compound; space group; system; lab value; functional; remark; volume [Å³/atom]
PtNO2F6; Cmmm; -; -; rev-vdW-DF2; -; 12.9
In2Si2O7; Fd-3m; at 10 GPa; In2Si2O7 (C2/m) at ambient pressure: volume = 11.89 Å³/atom (300 K, diffraction); PET-OMat-S (machine-learned potential); -; 9.5
Ru2Cu3 intermetallic; R-3m, no. 166; -; -; r2SCAN+rVV10; -; 12.5
Ti5Mo4Al intermetallic; P4/mmm, no. 123; -; -; r2SCAN+rVV10; -; 15.8
InGaZnO4 (indium gallium zinc oxide); R3m, no. 160; +3% biaxial strain in the (11-20) plane; -; BLYP; -; 13.1
CO2; P42/mnm, no. 136; at 1.5 GPa; CO2 (Pa-3) at ambient pressure: volume = 14.82 Å³/atom (150 K, diffraction); rVV10; -; 12.6
TiAl4; I4/m; -; -; LDA; -; 15.5
Sn3GeSi8; Cm, no. 8; -0.75% uniaxial strain along [001]; -; PBEsol; -; 25.0
Mo5Sn intermetallic; Cmmm, no. 65; -; -; r2SCAN; -; 16.4
C6H4BrNO; P21, no. 4; -; volume = 11.84 Å³/atom (100 K, diffraction); HSE06+D3; doubtful: it relaxed to a cell whose proportions differ from the given one's by over 8%; 12.7
SrPd2Si2 (strontium palladium silicide); P4/nmm, no. 129; -; -; r2SCAN; -; 18.5
ordered Cs0.5Rb0.5AuS0.5Se0.5; Amm2, no. 38; -; -; r2SCAN; -; 37.4
KLiMoO4 (potassium lithium molybdenum oxide); I-4, no. 82; -; -; r2SCAN; -; 18.8
C6FI2N3O6; C2; +2% uniaxial strain along [001]; -; HSE06+D3; -; 17.1
In4Al3P4As3; R3m, no. 160; at 1 GPa; -; PBEsol; -; 23.9
La2ScInO6 (lanthanum scandium indium oxide); P21/c, no. 14; -; -; PBEsol; -; 13.5
ScMn3Pd12 intermetallic; P4/mmm, no. 123; -; -; MACE-MPA-0 (machine-learned potential); -; 15.6
ordered In0.75Al0.25P0.5As0.5; P3m1, no. 156; -; -; PET-MAD-S 1.6 (machine-learned potential); -; 25.7
ordered BeSiP1.5As0.5; Fmm2, no. 42; P1 order with 67% unlike pairs; -; HSE06; -; 17.0
AgAuAl intermetallic; Fmm2, no. 42; -; -; PET-OMat-S (machine-learned potential); -; 16.8
ZrO2 (zirconium oxide); Pca21, no. 29; -; volume = 11.28 Å³/atom (diffraction); PET-MAD-S 1.6 (machine-learned potential); -; 11.4
NbSn4S6Se4; P3m1, no. 156; -; -; HSE06+D3(BJ); -; 22.0
Sc3Hf2TaIr6; Cmmm; -; -; PBEsol; -; 16.5
Ag6Bi2SC4O16; Fd-3, no. 203; -; -; PBEsol; -; 13.7
CsCl-type CoFe; -; +1.6% uniaxial strain along [001]; unstrained CoFe (Pm-3m): volume = 11.66 Å³/atom (diffraction); PET-OMat-S (machine-learned potential); -; 11.5
CaLiGa3 intermetallic; I-4m2, no. 119; -; -; LDA; -; 18.5
Xe; P63/mmc, no. 194; -3.6% biaxial strain in the (0001) plane; -; LDA; -; 46.6
SrPbMo2O8 (strontium lead molybdenum oxide); I-4, no. 82; +0.8% uniaxial strain along [001]; -; HSE06; -; 15.0
MoSi2-type Ti2Pd; -; -; volume = 16.00 Å³/atom (diffraction); PET-OMat-S (machine-learned potential); -; 16.2
BaLaAl2O6; P4/mmm; -; -; PBEsol; -; 11.4
C3H3BrO2; Cmc21, no. 36; at 1 GPa; C3H3BrO2 (Cmc21) at ambient pressure: volume = 12.60 Å³/atom (291 K, diffraction); r2SCAN+D3(BJ); -; 10.9
LiSeAsS; Cm; -0.5% biaxial strain in the (100) plane; -; PBEsol; -; 19.5